Computed values

DFT-LDA run on ScIn2N3 [Immm], (010) surface, 11.6 Å film (remark: doubtful: it includes the strain energy of another functional's geometry) finished: E_surf = 1.1 J/m2
AM05 run on Pd8Bi3P [Cm] (remark: doubtful: it includes the strain energy of another functional's geometry) finished: excess enthalpy over a mechanical mixture of Cmc21 Pd2P and Cmc21 Pd2Bi = -20.60 meV per atom
HSE06 hybrid DFT run on YPo [Fm-3m] finished: volume per atom = 31 Å³/atom; vs lab value: volume = 30.53 Å³/atom (diffraction)
vdW-DF2 run on Ni8Te [I4/mmm], (001) surface, 7.2 Å film (remark: doubtful: it includes the strain energy of another functional's geometry) finished: E_surf = 1.0 J/m2